LDA gives FGaMoO₄ (space group P4/nmm, #129) (at 12 GPa) a calculated lowest direct bandgap of 3.281 eV.
rVV10 predicts that As4SO3 (space group P1) (remark: doubtful: the cell and its end members may not have kept one structure) has a ΔH_mix relative to AsS (C2/m) and AsO (C2/m) of 34.79 meV/atom.
r2SCAN predicts that InN₂Sc (space group R3̄m, #166) (+0.75% biaxial strain in the (0001) plane) has a V/N of 12.2 Å3/atom.
r2SCAN predicts that AlCo₂Fe (space group Fm3̄m, #225) has a magnetization M of 1.25 μB/atom. In the lab, it shows a saturation moment per atom of 1.317 μB.
r2SCAN gives V2Nb5 (space group R-3m) a lowest q = 0 optical phonon frequency ν_opt (minus sign if imaginary) of 102.7 cm-1.
HSE06+D3(BJ) gives Se₄TeZr (space group C2/m, #12) a formation energy from the elements of -0.75 eV atom⁻¹.
LDA gives Ba₂STe (space group R3m, #160) a calculated lowest direct bandgap of 2.297 eV.
HSEsol gives LaPtRhY (space group Amm2, #38) a calculated bandgap of 0.00 eV.
r²SCAN+D3(BJ)+SOC gives Cs2ZrCl6 (space group P-3m1) (+0.5% uniaxial strain along [1-100]) a strain-induced change in total energy of 0.066 meV/atom and a uniaxial normal stress (compression negative) of 0.139 GPa.
PBEsol predicts that N₃Nb₅Ti (space group Cm, #8) has an electronic density of states near the Fermi level (within about 0.2 eV) of 0.345 states/eV per atom, a Hill-averaged shear modulus G_H of 136.0 GPa, a Young's modulus (Voigt–Reuss–Hill average) of 348.8 GPa, a ν_H of 0.282, a speed of sound (longitudinal, polycrystalline) of 7.542 km s⁻¹ and an aggregate shear-wave velocity V_S of 4.153 km s⁻¹.
AM05 gives Au₂CoCuSn₂ (space group Immm, #71) (remark: not the ground state; doubtful: it includes the strain energy of another functional's geometry) a formation energy from the elements of -0.06 eV atom⁻¹.
HSE06 predicts that GaN has a calculated bandgap of 3.19 eV. In the lab, it shows a band gap of 3.39 eV (2H, 300 K).
PET-OMAD-S (machine-learned potential) predicts that LaNaSr₂Te₄ (space group P2/m, #10) has a lowest q = 0 optical phonon frequency ν_opt (minus sign if imaginary) of 39.16 cm-1.
PET-OMat-S (machine-learned potential) gives Cd₆Se₅Te (space group Cm, #8) an aggregate shear-wave velocity V_S of 1.679 km s⁻¹ and an elastic Debye temperature θ_D of 178.8 K.
PET-OMat-S (machine-learned potential) gives ReTi₂V₉ (space group Cmmm, #65) (+3% biaxial strain in the (010) plane, other dimensions held) (remark: without LO-TO splitting) a highest Γ-point phonon frequency of 241 cm-1.
PBE0-1/3 predicts that BeCN₂ (space group I4̄m2, #119) (at 10 GPa) has a calculated lowest direct bandgap of 6.724 eV.
HSE06 gives Mo3Ta2NbC6 (space group P-3m1) a calculated bandgap of 0.00 eV.
optPBE-vdW predicts that CsCu₄RbS₈V₂ (space group Pm, #6) has a formation energy from the elements of -0.98 eV atom⁻¹.
r2SCAN predicts that BiPSc₂ (space group P6₃/mmc, #194) (+1% biaxial strain in the (11-20) plane) has a cell length a of 3.944 Å, a unit-cell parameter c of 13.71 Å, a ρ of 5.997 g/cm3, a mean NN distance of 2.758 Å, a smallest first-neighbour distance of bismuth of 3.015 Å and a largest Bi–ligand distance in the first coordination shell of 3.018 Å.
BEEF-vdW gives HgGeS (space group P3m1) (+2.4% biaxial strain in the (0001) plane) a V/N of 30.9 Å3/atom.
LDA predicts that CN₂Ta₃ (space group Amm2, #38) has an electronic density of states near the Fermi level (within about 0.2 eV) of 0.222 states/eV per atom.
MACE-MPA-0 (machine-learned potential) predicts that Ti6C5 (space group C2/m) has a lowest q = 0 optical phonon frequency ν_opt (minus sign if imaginary) of 235.5 cm-1.
DSH predicts that α-As₂Se₃ (-1% uniaxial strain along [001]) (remark: doubtful: the k-points may have missed a band edge, or a crossing of bands) has a calculated bandgap of 2.11 eV. As measured, As2Se3 (P21/c) has a band gap of 1.99 eV (an indirect gap, at 10 K, by electroabsorption, on a single crystal).
HSE06 gives Ni2In-type GaMnPt a V/N of 15.4 Å3/atom. As measured, it has a volume of 15.08 Å³/atom (diffraction).